First-principles data

| Crystal | Space group | Case | Theory | Remark | Result | experiment |
|---|---|---|---|---|---|---|
| trigonal S6 Ta1 Te2 W3 | P3m1, trigonal | - | r²SCAN+D3(BJ) | doubtful | electronic density of states near the Fermi level (within about 0.4 eV) 0.255 states/eV per atom | - |
| C | - | point defect N_C in a sheet, substitution level 1/32 | BLYP | doubtful: the moment doesn't fit the electron count, so bands are partly filled on this k-mesh | net spin magnetic moment per cell 0.554 μB; highest spin magnetic moment among all atomic sites 0.051 μB | - |
| cubic WO3 | - | - | DFT-LDA | - | theoretical band gap Eg 0.51 eV | WO3 (phase not stated): band gap 2.8 eV (indirect, approximate) |
| orthorhombic Mo1 Si1 Ti1 | Ima2, orthorhombic | point defect Ta_Mo, 25% Ta doping | DFT (PBE) | - | electronic density of states near the Fermi level (within about 0.4 eV) 0.744 states/eV per atom | - |
| Mg5ZnO6 | P2/m | N substituting for O (site 3 of 4), 8.33% N | DFT (PBE) | - | lattice parameter along the a axis 5.232 Å; b 3.012 Å; c-axis lattice parameter 7.427 Å; avg. dopant–NN distance (6 neighbors) 2.136 Å; relative change in volume per atom 0.721 % | - |
| α-AlF3 | R-3c, rhombohedral | - | DFT (PBEsol) | - | lattice parameter along the a axis 4.946 Å; c-axis lattice parameter 12.51 Å | a = 4.925, c = 12.448 Å (diffraction) |
| rhombohedral LiNbO3(11-20) | R3c, rhombohedral | slab thickness = 7.6 Å | DFT-LDA | - | IP 7.43 eV | - |
| monoclinic N5 Nb1 Zr4 | C2/m, monoclinic | - | WC | doubtful: it includes the strain energy of another functional's geometry | formation energy from the elements -2.04 eV atom⁻¹ | - |
| monoclinic ordered Ga0.25Al0.75N | Pm, monoclinic | point defect Zn_Al (site 2 of 6), substitution level 1/12 | DFT (PBEsol) | - | lattice parameter along the a axis 5.055 Å; b 3.129 Å; c-axis lattice parameter 10.90 Å; avg. dopant–NN distance (4 neighbors) 2.000 Å; relative change in volume per atom 0.842 % | - |
| Bi1 Sb1 Se1 Te2 | - | sheet | HSE06@PBE | doubtful | CBM depth below vacuum 4.32 eV | - |
| PbCl2-type YbH2(001) | - | slab thickness = 9.8 Å | DFT (PBEsol) | - | E_surf 0.96 J/m² | - |
| CdZn2SSe2 | Cm | (010) surface, 8.1 Å film | DFT (PBE) | - | IP 5.80 eV | - |
| Ge1 Se2 | - | neutral point defect Se_Ge in a sheet, 36 atoms per supercell | DFT (PBE) | - | thickness between the outermost atoms 3.327 Å; mean outward displacement of first-shell atoms from the defect site 0.166 Å; greatest distance moved by any host atom 0.223 Å | - |
| orthorhombic Ag1 In4 Ni6 Pd1 | Pmm2, orthorhombic | - | DFT-LDA | - | electronic density of states near the Fermi level (within about 0.4 eV) 0.759 states/eV per atom | - |
| tetragonal Ga1 Mn1 Ni2(100) | I4/mmm, tetragonal | slab thickness = 3.7 Å | DFT (PBEsol) | - | electronic density of states near the Fermi level (within about 0.2 eV) 0.586 states/eV per atom; DOS spin polarization near EF -7.47 %; highest spin magnetic moment among all atomic sites 3.708 μB | - |
| orthorhombic Nb1 S1 Se3 W1 | Pmm2, orthorhombic | point defect Sb_Nb (next to 4 S and 2 Se), substitution level 1/4 | rVV10 | - | substitution energy 4.38 eV | - |